Calculated properties

formula  space group  case  functional  remark  calculated VBM–CBM gap [eV]  expt.
orthorhombic TaNb$_2$CN$_2$  Immm  (010) surface, 8.8 Å thick film  DFT-LDA  -  0.00  -
tetragonal CsPbBr$_3$  I4/mcm  (100) surface, 4.2 Å thick film  HSE06@PBE  -  2.76  -
GaAl2N3  Imm2  (010) surface, 18.7 Å film  HSE06@PBE  -  3.70  GaAl2N3 (alloy, P63mc): band gap = 4.87 eV (film, optical transmittance and reflectance)
orthorhombic Li$_3$Ag$_2$F$_5$  Immm  -  r2SCAN+D3(BJ)  -  1.71  -
Si3CGe2  P3m1  -  AM05  -  0.00  -
orthorhombic ordered W$_{0.5}$Mo$_{0.5}$S$_2$  Pmma  two-dimensional crystal, thickness of 2 layers  HSE06@PBE  -  1.77  W0.5Mo0.5S2 (alloy, P63/mmc): optical gap = 1.87 eV (1 layer, reflectance contrast at room temperature)
monoclinic ordered Ga$_{0.75}$Al$_{0.25}$N  C2/m  (010) surface, 7.5 Å thick film  HSE06 hybrid DFT  doubtful: the step to a band edge, which was taken from another method's bands, may not hold here  0.59  Ga0.75Al0.25N (alloy): optical gap = 4.2 eV (film, nanostructure, 10 K, approximate absorption edge, waveguide layer in GaN quantum dot heterostructure, photoluminescence excitation)
β-GaS  P63/mmc  sheet, 1 layer  PBE0@PBE  -  3.96  GaS (hexagonal layered, P63/mmc): optical gap = 3.02 eV (few layers, film, 2 layers, UV-visible absorption spectroscopy)
ScAlN2  R-3m  -  HSE06 hybrid DFT  -  1.61  -
rhombohedral MgInAlO$_4$  R3m  -  PBE0  -  4.78  -
monoclinic KSbS$_2$  C2/c  (001) surface, 8.9 Å thick film  HSE06@PBE  -  2.17  bulk KSbS2 (C2/c): band gap = 1.67 eV (polycrystal, 300 K, database entry flagged as not calculated)
orthorhombic SrZrGaSb  Amm2  (010) surface, 8.4 Å thick film  DFT (PBE)  -  0.00  -